| Formula | Space group | System | measured | Functional | Calculated smallest direct gap [eV] |
|---|---|---|---|---|---|
| Ag2HgGeTe4 | No. 121 | - | - | HSE06 | 0.255 |
| ScAl3N4 | No. 38 | - | - | QSGW | 5.338 |
| Sn2SSe3 | No. 12 | - | - | rVV10 | 0.455 |
| SrGeS2 | R-3m | - | - | evGW0@r2SCAN | 2.477 |
| SrCaMgPAs | No. 36 | P = 1.5 GPa | - | HSE06 | 1.951 |
| Na2Li2SrP2 | R-3m | - | - | HSE06 | 1.930 |
| Cd2STe | No. 31 | P = 0.5 GPa | - | HSE06 | 1.245 |
| WSSe | R3m | +1.5% biaxial strain in the (0001) plane | WSSe (alloy, P63/mmc): optical gap = 1.77 eV (1 layer, micro-photoluminescence peak) | B3LYP | 2.462 |